DFT results

zircon-type yttrium vanadate by LDA -> volume per atom 12.8 Å^3/atom [expt.: volume = 13.28 Å³/atom (diffraction)]
PbSnSTe in P2/m, #10 by PET-OMat-S (machine-learned potential) -> Hill shear modulus 21.10 GPa, Young's modulus (Voigt–Reuss–Hill average) 55.10 GPa, ω_max(Γ) of the simulation cell 171.9 1/cm, ν_VRH 0.306, isotropic aggregate V_P 3.346 km/s, polycrystalline shear wave velocity 1.770 km/s
BaSr₄N₂Te₂ in C2/m, #12 by PBEsol0 -> frequency of the lowest Γ-point optical mode (negative values denote imaginary frequencies) 53.59 1/cm
TaNb₅AsBi₅ in Imm2, #44 by rev-vdW-DF2 (remark: doubtful: it includes the strain energy of another functional's geometry) -> heat of formation 0.31 eV per atom
AgBiOSe in P4/nmm, #129, biaxial ε_∥ = -1.5%, (110) plane by HSE06 -> calculated E_g^dir 1.324 eV, strain-induced change in total energy 4.195 meV/atom, average in-plane stress (σ_xx + σ_yy)/2 (tensile > 0) -2.426 GPa
β-BaHfP₂O₈, biaxial ε_∥ = +0.75%, (0001) plane by MACE-MPA-0 (machine-learned potential) -> volume per atom 15.8 Å^3/atom
Zn5Se4Te in I-4m2, +2% biaxial strain in the (100) plane by HSE06 -> c-axis length 29.46 Å, D_calc 5.133 g/cm^3, mean NN distance 2.509 Å, minimum distance from Te to its nearest neighbors 2.630 Å, maximum distance from Te to its first-shell neighbors 2.646 Å, out-of-plane strain normal to (100) -1.315 %
Sc₄HfTiIn₆ in I4/mmm, #139 by PET-OMat-S (machine-learned potential) -> heat of formation -0.34 eV per atom
RbH in Pm-3m by AFQMC -> cohesive energy of the solid 1.804 eV per atom [expt.: RbH (Fm-3m): cohesive energy = 82.8 kcal/mol (298 K)]
Hg4MgSeTe4 in R3m by PET-OMAD-S (machine-learned potential) -> frequency of the lowest Γ-point optical mode (negative values denote imaginary frequencies) 12.49 1/cm
BeZnS₂ in I4̄2d, #122 by PBEsol -> static dielectric constant ε_0 8.4
CaCu₂Ga₃ in P6/mmm, #191 by LDA -> volume per atom 15.9 Å^3/atom
Zr3Sb in Pmmn by AM05 -> density of states N(E) averaged over approximately E_F ± 0.2 eV 0.988 states/eV per atom
In2Al2AsBi3 in P-4m2 by r²SCAN (remark: without LO-TO splitting) -> highest Γ-point phonon frequency 303 1/cm
GaSH in P1 by r²SCAN+D3(BJ) -> volume per atom 18.8 Å^3/atom
InAl₃Sb₂P₂ in P3m1, #156, uniaxial strain ε = +0.5% along [11̄00] by HSE06 -> calculated E_gap 0.78 eV
Si₄C₃Ge in Pmm2, #25, biaxial ε_∥ = +1%, (001) plane by r²SCAN (remark: without LO-TO splitting) -> highest Γ-point phonon frequency 785 1/cm
Ga₅P₂AsSb₂ in R3m, #160 by r²SCANh -> calculated E_g^dir 0.410 eV
CdPd₅As in P4/mmm, #123 by HSEsol (remark: without LO-TO splitting) -> highest Γ-point phonon frequency 246 1/cm
BePbZn₂S₄ in I4̄2m, #121 by PET-OMat-S (machine-learned potential) -> single-crystal elastic constant C11 95.46 GPa, single-crystal elastic constant C12 55.16 GPa, single-crystal elastic constant C13 51.53 GPa, single-crystal elastic constant C33 50.26 GPa, single-crystal elastic constant C44 14.66 GPa
W₂Ru₃Pt₃ in P6̄m2, #187 by PBEsol -> compression modulus 334 GPa
Na₂In₂S₃Se in C2, #5, constrained to the Ag₂In₂S₃Se lattice by HSE06 -> frequency of the lowest Γ-point optical mode (negative values denote imaginary frequencies) 47.82 1/cm
Cd₂AsI in I4̄2d, #122 by SevenNet-0 (machine-learned potential) -> volume per atom 35.6 Å^3/atom
Ag₂AuCu in P4/mmm, #123 by EAM (force field) -> volume per atom 15.8 Å^3/atom
Mg₂Hg₂STe₃ in R3m, #160 by PBEsol -> D_calc 5.715 g/cm^3, mean NN distance 2.672 Å, a 4.479 Å, c-axis length 43.39 Å, average nearest-neighbor distance at the 4-coordinate Mg site 2.722 Å
MnCd3Se4 in P-42m, on the lattice of MnHg3Se4 by HISS -> calculated E_gap 2.21 eV
Al₅P₂AsBi₂ in I4̄m2, #119, constrained to the Al₅P₂AsSb₂ lattice by evGW0@r²SCAN -> calculated E_gap 1.05 eV
Ga₃AlP₃Sb in R3m, #160, constrained to the Ga₃AlP₃As lattice by HISS+SOC -> calculated E_gap 0.73 eV
Ce₃GaN in Pm3̄m, #221 by r²SCAN (remark: doubtful) -> frequency of the lowest Γ-point optical mode (negative values denote imaginary frequencies) 86.04 1/cm
Ag₃Al₅ in P2/m, #10 by HSE12s+SOC -> volume per atom 16.8 Å^3/atom
Al₃PAs₂ in I4̄m2, #119 by PET-OMat-S (machine-learned potential) -> frequency of the lowest Γ-point optical mode (negative values denote imaginary frequencies) 89.84 1/cm, mean phonon thermal conductivity κ_ph at a temperature of 300 K 45.30 W/(m K), phonon thermal conductivity κ_ph in the plane normal to c at 300 K 49.90 W/(m K), κ_L along the c axis at 300 K 36.11 W/(m K), average κ_L at 300 K (isotopically pure) 45.30 W/(m K)
chromium tetraboride (CrB₄) in Immm, #71, +1.6% strain along the [100] axis, no transverse cell relaxation by PBEsol -> frequency of the lowest Γ-point optical mode (negative values denote imaginary frequencies) 393.9 1/cm